Simulation summary

Crystal; Symmetry; System; Functional; Remark; Result; observed
Al3In4P5Sb2; Cm; point defect S_Sb (next to 3 Al and 1 In), 1 of 4 replaced; r2SCAN; -; "theoretical widest gap near the Fermi level 0.510 eV; theoretical gap between filled and empty levels 0.000 eV"; -
ordered Cd0.25Zn0.75O; P-43m; point defect S_O, 1 of 16 replaced; HSE06; -; "theoretical widest gap near the Fermi level 1.757 eV; theoretical gap between filled and empty levels 1.757 eV"; Cd0.25Zn0.75O (alloy, P63mc): band gap 2.46 eV (film, near-band-edge luminescence)
InSc6YN8; C2/m; point defect In_Sc^{×} (site 1 of 3), calculated in a cell of 32 atoms; HSE06; -; "theoretical widest gap near the Fermi level 1.826 eV; theoretical gap between filled and empty levels 1.826 eV"; -
ordered Sc0.125In0.75Al0.125N; C2/m; -; TASK; -; "theoretical widest gap near the Fermi level 1.621 eV; theoretical gap between filled and empty levels 1.621 eV"; -
Mg2SiO4; P-3m1; Ni substituting for Mg (site 2 of 2), 1 in 12; HSE06; -; "theoretical widest gap near the Fermi level 5.694 eV; theoretical gap between filled and empty levels 5.694 eV; net spin moment of the cell 2 μB; largest spin moment on one atom 1.730 μB"; undoped Mg2SiO4 (forsterite, Pnma): band gap 8.4 eV (single crystal)
α-W2La2O9; -; point defect Sc_La (site 1 of 2), 1 of 4 replaced; HSE06; -; "theoretical widest gap near the Fermi level 4.511 eV; theoretical gap between filled and empty levels 4.511 eV"; -
K2H2VOF5; C2/c; -; CAM-B3LYP; -; "theoretical widest gap near the Fermi level 7.376 eV; theoretical gap between filled and empty levels 7.376 eV; largest spin moment on one atom 1.852 μB"; -
ZrAgYS4; Imma; point defect Bi_S (next to 1 Ag, 2 Y and 1 Zr), 1 of 16 replaced; HSE06; -; "theoretical widest gap near the Fermi level 0.468 eV; theoretical gap between filled and empty levels 0.000 eV"; -
InBN2; I-42d; point defect C_N, 1 of 16 replaced; HSE06; -; "theoretical widest gap near the Fermi level 1.361 eV; theoretical gap between filled and empty levels 1.321 eV; net spin moment of the cell 1 μB; largest spin moment on one atom 0.308 μB"; -
ordered Sn0.75Ge0.25Se; Pmn2_1; point defect P_Se (site 2 of 3), 1 of 16 replaced; revTPSS; -; "theoretical widest gap near the Fermi level 0.232 eV; theoretical gap between filled and empty levels 0.000 eV"; -
FeMgLiO3; C2; point defect Co_Fe, 1 of 8 replaced; r2SCANh; doubtful; theoretical widest gap near the Fermi level 2.044 eV; -
Gd2CaO4; Fd-3m; point defect P_O, 1 of 16 replaced; HISS; doubtful; theoretical widest gap near the Fermi level 1.694 eV; -
FeMgCs2C6N6; Fm-3m; point defect B_C, 1 of 12 replaced; PBEsol; -; "theoretical widest gap near the Fermi level 3.863 eV; theoretical gap between filled and empty levels 0.000 eV"; -
ordered Y3Sc0.5Ga0.5N4; R-3m; point defect Va_Y^{×} (site 3 of 3), calculated in a cell of 48 atoms; HSE06; doubtful: the moment doesn't fit the electron count, so bands are partly filled on this k-mesh; "theoretical widest gap near the Fermi level 1.370 eV; theoretical gap between filled and empty levels 0.000 eV; net spin moment of the cell 2.5 μB; largest spin moment on one atom 0.479 μB"; -
ordered Zr0.25Ti0.75Se2; -; point defect Sn_Ti in a sheet, 1 of 9 replaced; HSE06; -; "theoretical widest gap near the Fermi level 0.383 eV; theoretical gap between filled and empty levels 0.383 eV"; -
bismuth oxyselenide; I4/mmm; point defect S_Se, 1 of 5 replaced; DSH; -; "theoretical widest gap near the Fermi level 1.225 eV; theoretical gap between filled and empty levels 1.225 eV"; -